DFT results

formula  space group  system  method  remark  result  experimental value
Ca2Cu5Zn12  R-3m  -  r2SCAN  -  hyperbolic spectral bandwidth Δ(ħω) 0.00 eV; average interband contribution to Im(ε) in the 800–2500 nm range 71  -
YTh₃O₈  C2/m, #12  -  r2SCAN  -  net spin magnetisation including spin-orbit coupling 0.99 μB per formula unit  -
CaMnO₃  R-3, #148  -  r2SCAN+U  -  calculated minimum vertical gap between the valence and conduction bands 2.76 eV  CaMnO3 (Pnma): band gap = 1.55 eV (onset of optical conductivity)
Ni₆ZnGa₅  Cmmm, #65  -  r2SCAN  -  Vzz(Zn) 0.12 ×10²¹ V/m²; EFG asymmetry (Zn) 0.20; magnitude of the Zn quadrupole coupling constant 0.367 MHz; max. NQR freq. (Zn) 0.109 MHz  -
CuSc7Cl12  R-3  -  r2SCAN  -  volume 22.9 Å^3/atom  -
Ba₆PN  C2/m, #12  -  r2SCAN+rVV10  -  average Ba Bader charge 0.64 e; average P Bader charge -1.94 e; average N Bader charge -1.87 e  -
AgCuO₂  P2₁/c, #14  -  r2SCAN  -  band gap Eg neglecting spin-orbit coupling (r2SCAN) 0.05 eV  -
C₉H₁₄CdN₃NaO₁₀  P-1, #2  -  r2SCAN+rVV10  -  dNN(O–H) 0.97 Å; dNN(C–H) 1.09 Å; dNN(C–O) 1.22 Å; dNN(C–N) 1.35 Å; dNN(Cd–N) 2.21 Å; dNN(Na–O) 2.33 Å  -
Sr₂MnRh₃As₄  P-4m2, #115  -  r2SCAN  metallic, and in good metals electrons carry most of the heat  B/G ratio 2.66; compressional wave velocity 4.56 km s⁻¹; S-wave velocity VS 2.28 km s⁻¹; mean sound velocity vm 2.56 km s⁻¹; Debye temp. 284 K; minimum lattice thermal conductivity 0.71 W/(m·K)  -
PdAg₄Sn  C2/m, #12  -  r2SCAN  -  imaginary part of the dielectric constant due to interband transitions at 3 eV 8.2; imaginary part of the dielectric constant due to interband transitions at 5 eV 4.8  -
SrPdSnGe₂  I4mm, #107  119Sn Mössbauer spectrum  r2SCAN  -  δIS (Sn, rel. to CaSnO₃ or SnO₂) 2.04 mm/s; nuclear quadrupole splitting of Sn 0.64 mm/s; Vzz(Sn) -7.74 ×10²¹ V/m²; EFG asymmetry (Sn) 0.00  -
Na₆At₅Cl  C2/m, #12  -  r2SCAN+rVV10  -  At 6p PDOS per atom integrated over occupied states 5.7; occupied At 6p band center relative to the valence band maximum -1.14 eV; Cl 3p PDOS per atom integrated over occupied states 5.8; occupied Cl 3p band center relative to the valence band maximum -2.74 eV  -